Computed values

YBr3, neutral V_Br center in a sheet, 32 atoms/cell; r2SCAN; total spin moment ms of the cell: 1 μB
tetragonal Ta2TiO6 (space group P42/mnm); vdW-DF-cx+U; DOS near EF (about ±0.4 eV): 0.428 states/eV per atom; spin polarisation in the vicinity of the Fermi level: -7.61 %; highest spin magnetic moment among all atomic sites: 0.901 μB
trigonal Nb6C5N (space group P-31m); PET-OMat-S (machine-learned potential); volume per atom: 11.3 Å³ per atom
rhombohedral Bi3S4 (space group R-3m), I_S center (3-fold site), 1-in-16 replacement; HISS; DOS near EF (about ±0.4 eV): 0.319 states/eV per atom
tetragonal TiTa2Fe3 (space group P4/mmm), neutral V_Fe center (14-fold site), 24 atoms per supercell, pure elements as reference; r2SCAN+rVV10 (remark: doubtful); energy of formation: 1.89 eV
Zr6CN (space group P-31c), neutral N vacancy, 32-atom cell; HSE06; DOS near EF (about ±0.4 eV): 0.658 states/eV per atom
orthorhombic SrO2 (010) (space group Immm), 10.9 Å thick film; PBEsol; electron affinity (EA): 2.33 eV
tetragonal MgYPd5P2 (space group P4/mmm); r2SCAN; DOS near EF (about ±0.4 eV): 0.248 states/eV per atom
rhombohedral CrSiTe3 (space group R-3), 2D sheet, 2 monolayers; HSE06; calculated VBM–CBM gap: 0.93 eV [expt.: bulk CrSiTe3 (layered rhombohedral R-3): band gap = 0.4 eV (single crystal, 300 K, UV-visible absorption)]
Hf2TaS2Se4 (space group P3m1), neutral Se-on-S antisite (next to 3 Ta), 36-atom cell, from the pure elements; mBEEF (remark: doubtful: it includes the strain energy of another functional's geometry); energy of formation: 0.36 eV
LaScNiP2 (space group P63mc), neutral La-on-Sc antisite, 30-atom cell; HSE06 (remark: doubtful: the average over energy may be far from the value at the Fermi level itself, and can even change the other way); DOS near EF (about ±0.4 eV): 0.114 states/eV per atom
orthorhombic LaY3As4 (space group Cmmm); LDA; DOS near EF (about ±0.4 eV): 0.133 states/eV per atom